Task: estimate the r2SCAN+D3(BJ) result for a two-dimensional structure of beta-lead monoxide [Pbcm] (2-layer stack).
Answer: computed band-gap energy 2.83 eV
In the lab, bulk PbO (massicot, Pbcm) shows a band gap of 2.8 eV.

Task: estimate the HSE06@PBE result for a sheet of MoW2S6 [Cm] (2 layers).
Answer: computed band-gap energy 1.79 eV

Q: What does r2SCAN give for ordered In0.75Ga0.25Te [I-42m]?
A: The computed band-gap energy is 0.00 eV.

Q: What does PW91 give for HfSnS4 [Imma]?
A: The computed band-gap energy is 0.32 eV.

Q: What does PBE give for a (110)-oriented surface of ordered Hf0.5Ti0.5O2 [C2/m] (10.9 Å slab)?
A: The computed band-gap energy is 3.27 eV.
Experiment gives Hf0.5Ti0.5O2 (orthorhombic, Pbcn) an optical gap of 3.42 eV (nanostructure, nanocrystalline sputtered film, allowed indirect transition, optical transmission).

Q: What does PBEsol give for Ga2Te5 [I4/m]?
A: The computed band-gap energy is 0.73 eV.
Experiment gives Ga2Te5 (I4/m) a smallest direct gap of 1.36 eV (film, optical absorption corrected for scattering).

Q: What does HSE06+D3(BJ) give for a (110)-oriented surface of LiGe2N3 [Cmc2_1] (4.8 Å slab)?
A: The computed band-gap energy is 3.42 eV.
As measured, bulk LiGe2N3 (Cmc21) has a band gap of 4.16 eV.

Task: estimate the PBEsol result for a (001)-oriented film of tungsten disilicide (approximately 8 Å thick, with As on the outermost Si sites).
Answer: computed band-gap energy 0.00 eV

Task: estimate the LDA result for a (10-10)-oriented surface of Nb2N3 [P-3m1] (10.4 Å slab).
Answer: computed band-gap energy 0.00 eV

Task: estimate the HSE06@PBE result for beta-magnesium dichloride.
Answer: computed band-gap energy 6.94 eV
As measured, MgCl2 (R-3m) has a band gap of 9.2 eV.

Task: estimate the PBE result for a (010)-oriented surface of Sc2InAlN4 [C2/m] (4.8 Å slab).
Answer: computed band-gap energy 0.28 eV

Q: What does PBEsol give for a (010)-oriented film of AuCuSn2 (thickness ≈ 11 Å, indexed as {0001} in the underlying hexagonal cell)?
A: The computed band-gap energy is 0.00 eV.

Q: What does PBE give for a (010)-oriented surface of PtPdCu2 [C2/m] (8.2 Å slab)?
A: The computed band-gap energy is 0.00 eV.

Q: What does HSE06@PBE give for a two-dimensional structure of AlGa3Se2S2?
A: The computed band-gap energy is 2.95 eV.

Q: What does PBE give for a (11-20)-oriented film of ZnSiCS (film thickness ~8 Å, plane indexed on the ordered lattice)?
A: The computed band-gap energy is 0.79 eV.

Q: What does PBEsol give for ordered Ge0.25Sn0.75O2 [P-4m2]?
A: The computed band-gap energy is 1.75 eV.